hexagonal CuSe (copper monoselenide) (P63mc, No. 186) | r2SCAN+rVV10 | density of electronic states g(E) within roughly 0.2 eV on either side of the Fermi level: 0.707 states/eV per atom | ⟨vF⟩: 4.994 10⁵ m/s
orthorhombic Y3InN4 (Cmmm, No. 65) | GLLB-SC | computed Eg (direct): 2.566 eV
tetragonal Pb2FeNbO6 (P4/mmm, No. 123), uniaxially strained by +1.6% along [001] | DFT (PBEsol) | density of electronic states g(E) within roughly 0.2 eV on either side of the Fermi level: 0.308 states/eV per atom | spin polarisation near the Fermi level: -43.31 % | largest local magnetic moment (spin contribution): 3.209 μB | strain energy: 0.521 meV/atom | σ (uniaxial, tension positive): 0.963 GPa; vs measured: unstrained PbFe0.5Nb0.5O3 (alloy, rhombohedral perovskite, R3): ordered moment = 0.8 μB (polycrystal, for Fe, 77 K, neutron diffraction)
monoclinic La2Ni2ZnB2 (C2/c, No. 15) | DFT (PBE) | net spin moment: 0.00 μB per atom
tetragonal Ba2LiScO4 (P4/mmm, No. 123), -1% isotropic strain within the (001) plane | MACE-MPA-0 (machine-learned potential) | strain energy: 1.966 meV/atom | average in-plane normal stress (+ tensile, − compressive): -1.828 GPa
rocksalt titanium mononitride | DFT (PBEsol) | density: 5.505 g/cm3 | average nearest-neighbor distance: 2.105 Å | lattice parameter along the a axis: 4.211 Å | Ti-site bond length averaged over the 6 nearest neighbours: 2.105 Å; vs measured: density = 5.39 g/cm³ (cubic, 298 K, from lattice constants), a = 4.23 Å
TiSiO4 (P63mc) | DFT (PBEsol) (remark: without LO-TO splitting) | ω_max(Γ): 1130 1/cm
fluorite-type strontium dichloride (Fm-3m, No. 225) | DFT (PBEsol) | volume per atom: 27.6 Å3/atom; vs measured: volume = 28.23 Å³/atom (diffraction)
trigonal ordered ZnS0.5Se0.5 (P3m1, No. 156), -3% isotropic strain within the (0001) plane | MS2 | harmonic average of the effective mass of holes over crystal directions: 0.359 m_e
orthorhombic Ba2SrZrTi2O9 (Cmmm, No. 65) | DFT (PBE) | density: 5.684 g/cm3 | average nearest-neighbor distance: 2.165 Å | lattice parameter along the a axis: 5.754 Å | lattice constant b: 17.22 Å | c-axis length: 4.087 Å
SnZn5S6 (P3m1) | MACE-MPA-0+D3(BJ) (machine-learned potential) (remark: without LO-TO splitting) | ω_max(Γ): 340 1/cm
CrFeO3 (R32), +2.25% biaxial strain in the (11-20) plane | rigid-ion Morse (force field) | strain energy: 11.36 meV/atom | average in-plane normal stress (+ tensile, − compressive): 8.129 GPa
trigonal Mo2Re2S7Se (P3m1, No. 156) | PBE+D3(BJ) | density of electronic states g(E) within roughly 0.4 eV on either side of the Fermi level: 0.439 states/eV per atom
cubic BaCaTiZrO6 (F-43m, No. 216) | MACE-MPA-0 (machine-learned potential) (remark: without LO-TO splitting) | ω_max(Γ): 793 1/cm
trigonal TiS2 (titanium(IV) sulfide) (P-3m1, No. 164), +1.2% isotropic strain within the (0001) plane | PBE+D3(BJ) | volume per atom: 18.3 Å3/atom; vs measured: unstrained TiS2 (P-3m1): volume = 18.96 Å³/atom (diffraction)
ZrSnTe4, atomically thin sheet, both in-plane lattice constants changed by +1.6% | DFT (PBEsol) | workfunction: 5.32 eV